Simulation summary

1. Ag₂SeO₄ in Fddd: HSE net magnetic moment 0.00 μB/atom
2. MnThI6 in P-31c: r2SCAN+U+rVV10 density 5.28 g/cm³, energy above competing phases 18 meV/atom
3. ilmenite NaBiO₃, (0001)-oriented surface, against: water: HSE06, with the vacuum from r2SCAN+rVV10 ionisation energy by HSE06 6.86 eV, electron affinity by HSE06 4.18 eV
4. Rb₃Mo₂Cl₉ in R3m: r2SCAN+U+rVV10 volume 27.1 Å³/atom; vs experiment: Rb3Mo2Cl9 (P63/mmc): volume 27.00 Å³/atom (diffraction)